Calculated properties

Crystal  Space group  experiment  Functional  Result
Ru₂SiO₆  P2₁, #4  -  r2SCAN meta-GGA  largest atom-resolved magnetic moment 0.79 μB
AlLiO₂  I4̄2d, #122  AlLiO2 (P41212): formation enthalpy -1190 kJ/mol (298 K, Kubaschewski's thermochemical tables)  r2SCAN meta-GGA  ΔE_f -2.9 eV atom⁻¹
AlVTi₂  Cmcm, #63  -  r2SCAN meta-GGA  calculated energy band gap 0.0 eV
Mn₃Ta₂Zr₂  I4/mmm, #139  -  r2SCAN meta-GGA  modulus of elasticity in shear 61 GPa; Young's modulus 157 GPa